DFT results

Formula & Space group & System & Theory & Remark & Result & experiment \\
\hline
tetragonal Sr2ZrSnO6 & P4/mbm, #127 & - & DFT (PBE) & - & lattice constant a 5.791 Å; lattice constant c 8.317 Å; density 5.729 g/cm³; mean distance to the nearest neighbour 2.191 Å; mean distance from Sn to its 6 nearest neighbours 2.087 Å & - \\
Ni2HfTiO6 & R3 & Cu substituting for Ni (site 2 of 2), 1 in 8 & DFT (PBE) & - & lattice constant a 5.215 Å; lattice constant c 13.90 Å; mean distance from the doped site to its 6 nearest neighbours 2.153 Å; change in volume per atom 0.441 % & - \\
CaC2-II & C2/c & P substituting for C, 1 in 16 & r2SCAN meta-GGA & - & lattice constant a 6.640 Å; lattice constant b 4.235 Å; lattice constant c 7.275 Å; mean distance from the doped site to its nearest neighbour 1.610 Å; change in volume per atom 1.589 % & - \\
trigonal WMoAl10 & P312, #149 & In at the Al position (InAl) (site 3 of 5), 1/30 substitution & DFT (PBE) & - & lattice constant a 4.942 Å; lattice constant c 8.901 Å; mean distance from the doped site to its 12 nearest neighbours 2.860 Å; change in volume per atom 1.405 % & - \\
tetragonal BaFe2PbO6 & P4/mmm, #123 & F at the O position (FO) (6-fold site), 8.33% F doping & DFT (PBEsol) & - & lattice constant a 3.853 Å; lattice constant c 7.944 Å; mean distance from the doped site to its 2 nearest neighbours 2.178 Å; change in volume per atom 1.323 % & - \\
HfSi4C5 & I-4 & B substituting for C (next to 4 Si), 1 in 20 & r2SCAN meta-GGA & - & lattice constant a 7.091 Å; lattice constant c 4.555 Å; mean distance from the doped site to its 4 nearest neighbours 2.019 Å; change in volume per atom 1.134 % & - \\
hexagonal WMoS2Se2 & P-6m2, #187 & - & PBE+D3(BJ) & - & lattice constant a 3.214 Å; lattice constant c 12.42 Å & - \\
hexagonal molybdenum monophosphide & P-6m2, #187 & - & DFT (PBE) & - & lattice constant a 3.241 Å; lattice constant c 3.194 Å; density 7.252 g/cm³; mean distance to the nearest neighbour 2.460 Å; shortest distance between two atoms 2.460 Å & a = 3.223, c = 3.191 Å (WC type), density = 7.34 g/cm³ (hexagonal, 298 K) \\
hexagonal dihafnium sulfide & P6_3/mmc, #194 & - & DFT (PBE) & - & lattice constant a 3.381 Å; lattice constant c 11.80 Å & a = 3.374, c = 11.788 Å (hexagonal) \\
GaN & - & sheet & DFT (PBE) & - & lattice constant a 3.212 Å; mean distance to the nearest neighbour 1.854 Å; height between the outermost atoms 0.000 Å; mean distance from Ga to its 3 nearest neighbours 1.854 Å & - \\
LiHgP & R3m & In substituting for Hg, under +3% of biaxial strain in the (111) plane, 1 in 8 & DFT (PBE) & - & lattice constant a 4.486 Å; lattice constant c 10.55 Å; mean distance from the doped site to its 4 nearest neighbours 2.667 Å; change in volume per atom 0.522 % & - \\
trigonal tellurium & P3_221, #154 & Sb at a substitutional site (SbTe), 3.7% Sb doping & r²SCAN+D3(BJ) & - & lattice constant a 4.533 Å; lattice constant c 5.938 Å; mean distance from the doped site to its 2 nearest neighbours 2.896 Å; change in volume per atom 2.725 % & - \\
monoclinic In3Al2P4As & Cm, #8 & - & DFT (PBEsol) & - & lattice constant a 13.44 Å; lattice constant b 4.062 Å; lattice constant c 9.953 Å & - \\
monoclinic TiTaAl2 & P2/m, #10 & - & DFT (PBE) & - & lattice constant a 5.033 Å; lattice constant b 2.862 Å; lattice constant c 5.090 Å & - \\
hexagonal Ga2TeSe & P-6m2, #187 & - & PBE+D3(BJ) & - & lattice constant a 3.935 Å; lattice constant c 16.21 Å; density 5.288 g/cm³; mean distance to the nearest neighbour 2.516 Å; mean distance from Te to its 3 nearest neighbours 2.641 Å & - \\
rhombohedral Sn3Si5 & R3m, #160 & In at the Sn position (InSn) (site 1 of 3), 1/12 substitution & DFT (PBE) & - & lattice constant a 4.174 Å; lattice constant c 41.25 Å; mean distance from the doped site to its 4 nearest neighbours 2.634 Å; change in volume per atom -0.083 % & - \\
trigonal In2GaSb3 & P3m1, #156 & Hg at the In position (HgIn) (site 2 of 2), 1/8 substitution & DFT (PBEsol) & - & lattice constant a 4.494 Å; lattice constant c 11.12 Å; mean distance from the doped site to its 4 nearest neighbours 2.760 Å; change in volume per atom -0.624 % & - \\
hexagonal close-packed elemental lead & - & - & DFT (PBEsol) & - & lattice constant a 3.439 Å; lattice constant c 5.831 Å; density 11.52 g/cm³; mean distance to the nearest neighbour 3.439 Å; shortest distance between two atoms 3.439 Å & a = 3.48, c = 5.59 Å (diffraction); Pb (Fm-3m): density = 11350 kg/m³ (293 K) \\
Si5GeN8 & Cc & - & DFT (PBE) & - & lattice constant a 7.865 Å; lattice constant b 13.67 Å; lattice constant c 5.719 Å; β of the conventional cell 90.62 ° & - \\
triclinic Nb2V2CN3 & P1, #1 & - & DFT (PBE) & - & lattice constant a 3.057 Å; lattice constant b 5.283 Å; lattice constant c 5.291 Å & - \\
θ-Al2Cu & - & - & DFT (PBE) & doubtful: the k-mesh, or the interpolation on it, may be too coarse & lattice constant a 6.080 Å; lattice constant c 4.839 Å; shortest distance between two atoms 2.420 Å & a = 6.05, c = 4.88 Å (C16) \\
wurtzite cadmium(II) selenide & P6_3mc, #186 & - & DFT (PBE) & - & lattice constant a 4.387 Å; lattice constant c 7.160 Å; density 5.325 g/cm³; mean distance to the nearest neighbour 2.685 Å; shortest distance between two atoms 2.685 Å & a = 4.299, c = 7.01 Å (hexagonal), density = 5.66 g/cm³ \\
monoclinic In2Ga3P3As2 & Cm, #8 & - & DFT (PBE) & - & lattice constant a 13.55 Å; lattice constant b 4.087 Å; lattice constant c 9.990 Å & - \\
GaAlAs2 & Cm & - & DFT (PBE) & - & lattice constant a 17.69 Å; lattice constant b 4.072 Å; lattice constant c 8.144 Å; β of the conventional cell 103.3 ° & - \\
trigonal Mg2ZnO3 & P-3m1, #164 & Ag at the Zn position (AgZn), 1/4 substitution & DFT (PBEsol) & - & lattice constant a 3.019 Å; lattice constant c 7.390 Å; mean distance from the doped site to its 6 nearest neighbours 2.248 Å; change in volume per atom 2.608 % & - \\
trigonal WMoSTe3 & P3m1, #156 & Br at the S position (BrS), ε_biaxial = +2.4%, strain plane (0001) in the ordered-cell basis, doping level 1/4 & rev-vdW-DF2 & - & lattice constant a 3.523 Å; lattice constant c 13.62 Å; mean distance from the doped site to its 3 nearest neighbours 2.681 Å; change in volume per atom 1.269 % & - \\
trigonal In3AlSe4 & P3m1, #156 & - & PBE+D3(BJ) & - & lattice constant a 3.940 Å; lattice constant c 16.61 Å; density 5.110 g/cm³; mean distance to the nearest neighbour 2.607 Å; mean distance from Al to its 4 nearest neighbours 2.548 Å & - \\
trigonal CaAl2Si2 & P-3m1, #164 & Ga at the Si position (GaSi), 16.7% Ga doping & DFT (PBEsol) & - & lattice constant a 4.130 Å; lattice constant c 7.085 Å; change in volume per atom 1.180 % & - \\
rhombohedral ReAg2Cl6 & R-3, #148 & - & rev-vdW-DF2 & - & lattice constant a 6.509 Å; lattice constant c 16.74 Å; density 4.984 g/cm³; mean distance to the nearest neighbour 2.409 Å; mean spacing of the layers 5.581 Å & a = 6.573, c = 16.731 Å (293 K, diffraction) \\
monoclinic Nb2W2CN3 & Pm, #6 & Mo at the W position (MoW) (next to 2 C and 4 N), 1/6 substitution & DFT (PBEsol) & - & lattice constant a 5.670 Å; lattice constant b 2.908 Å; lattice constant c 5.784 Å; mean distance from the doped site to its 6 nearest neighbours 2.203 Å; change in volume per atom -0.083 % & - \\
tetragonal MgPbO2 & P4mm, #99 & - & rev-vdW-DF2 & - & lattice constant a 3.992 Å; lattice constant c 4.400 Å; density 6.239 g/cm³; mean distance to the nearest neighbour 2.104 Å; mean spacing of the layers 4.400 Å & - \\
MnNiAs & F-43m & - & DFT (PBE) & - & lattice constant a 5.642 Å; density 6.973 g/cm³; mean distance to the nearest neighbour 2.443 Å; shortest distance between two atoms 2.443 Å & - \\